DFT results

When the (011) surface of Sr2CdAs2 (Cmc21) is calculated with r2SCAN meta-GGA, the E_surf is 0.72 J/m^2.

Experimentally, Cu2ZnGeSe4 (I-42m) has a volume of 21.73 Å³/atom (diffraction). When Cu2ZnGeSe4 (I-4) is calculated with r2SCAN meta-GGA, the average volume per atom is 21.8 Å³/atom.